DFT results

When C54-titanium disilicide (at 6 GPa) is calculated with r2SCAN meta-GGA, the average volume per atom is 13.4 A^3/atom. Experimentally, TiSi2 (Fddd) at ambient pressure has a volume of 14.14 Å³/atom (diffraction). When As1 Cs2 P1 Ta1 [Immm, orthorhombic] is calculated with DFT (PBE), the enthalpy of formation is -0.01 eV per atom. We ran HSE06@PBE on a freestanding sheet of Pt1 S1 Se1 (remark: doubtful) and found that its CBM depth below vacuum is 4.64 eV. We ran GFN1-xTB (tight binding) on WMo2ReS8 (tungsten molybdenum rhenium sulfide) [Imm2, orthorhombic] ((010) in-plane biaxial strain of +0.8%) (remark: doubtful: it relaxed to a cell whose proportions differ from the given one's by over 8%) and found that its theoretical band gap is 0.00 eV. We ran r2SCAN0 on zinc-blende gallium monoarsenide (ε_[110] = +1.6%, uniaxial) and found that its theoretical band gap is 1.75 eV. As measured, unstrained GaAs (zincblende, F-43m) has a band gap of 1.42 eV (300 K, spectroscopic ellipsometry). We ran rev-vdW-DF2 on a sheet of Cd2SeTe and found that its ⟨dNN⟩ is 2.826 Å, its vertical distance between the top and bottom atoms is 9.858 Å, its lattice parameter a is 4.050 Å, its b-axis length is 4.050 Å and its average Cd-site bond length (first coordination sphere) is 2.853 Å. We ran SCAN on C4 Si3 W1 [P3m1, trigonal] and found that its D(E) averaged from about 0.4 eV below to about 0.4 eV above EF is 0.179 states/eV per atom. We ran SevenNet-l3i5 (machine-learned potential) on Ba2SrZr3O9 [P4/mmm] and found that its average volume per atom is 15.2 A^3/atom. We ran DFT (PBE) on ordered Sn0.25Si0.75O2 [C2, monoclinic] (remark: without LO-TO splitting) and found that its highest-frequency Γ mode without LO–TO splitting is 1156 cm^-1. We ran PBE+D4 on CuAlCl4 (cuprous tetrachloroaluminate) [P2/m, monoclinic] (ε_[100] = +2.4%, uniaxial) and found that its theoretical lowest direct bandgap is 1.596 eV. Experimentally, unstrained CuAlCl4 (P-42c) has an optical gap of 4.3 eV (powder, diffuse reflectance edge). When Li2BiNbO6 [R-3] is calculated with DFT (PBEsol), the elastic-constant Debye temperature TD is 525.4 K. When MgY2S4 (magnesium yttrium sulfide) [P-6m2, hexagonal] (with the lattice vectors of MgY2Se4) is calculated with GW (G0W0 from PBEsol), the theoretical band gap is 3.42 eV. In the lab, unstrained MgY2S4 (phase not stated) shows a band gap of 2.38 eV (monoclinic). We ran DFT (PBEsol) on chalcopyrite magnesium silicon nitride ((001) in-plane biaxial strain of -2.4%) and found that its average volume per atom is 10.5 A^3/atom. When CuPt-ordered InGaAs2 [R3m] (+3.6% biaxial strain in the (0001) plane, other dimensions held) is calculated with r2SCAN meta-GGA (remark: doubtful: the gap is so narrow that the bands may be crossed or inverted), the theoretical band gap is 0.14 eV. In the lab, Ga0.5In0.5As (alloy, F-43m) shows a band gap of 0.72 eV (polycrystal, 300 K, direct, n = 5e16 to 2.5e18 cm-3, photoconductivity). When Al2 N1 P1 [P3m1, trigonal] is calculated with vdW-DF, the enthalpy of formation is -0.87 eV per atom. We ran DFT-LDA on Sn3ZnO4 [R3m] (at 2 GPa) and found that its harmonic mean of the directional hole effective masses is 1.161 m0.